First-principles data

We ran r2SCAN meta-GGA on TlSe (Fm3̄m) and found that its atomic volume is 27.2 Å³/atom. When TlSe (I4/mcm) is measured, the volume is 28.02 Å³/atom (diffraction). We ran r2SCAN+U on TiTaO4 (I41md) and found that its atomic volume is 11.4 Å³/atom. When double perovskite Ba₂NiWO₆ is calculated with r2SCAN+U, the atomic volume is 13.2 Å³/atom. Measurements on it find a volume of 13.11 Å³/atom (diffraction). When MgPt6Al (Fm-3m) is calculated with r2SCAN meta-GGA, the atomic volume is 14.9 Å³/atom. When BeZnSnGeP4 (I-4) is calculated with r2SCAN meta-GGA, the atomic volume is 19.9 Å³/atom. We ran r2SCAN+rVV10 on InGaSe₃ (C2/m) and found that its atomic volume is 25.0 Å³/atom. When PbMoO₄ (I4₁/amd) is calculated with HSE06 hybrid DFT, the atomic volume is 17.3 Å³/atom. Measurements on PbMoO4 (I41/a) find a volume of 14.88 Å³/atom (diffraction). When chalcopyrite CuAlSe₂ is calculated with HSE06 hybrid DFT, the atomic volume is 21.9 Å³/atom. Experiment gives it a volume of 21.54 Å³/atom (diffraction).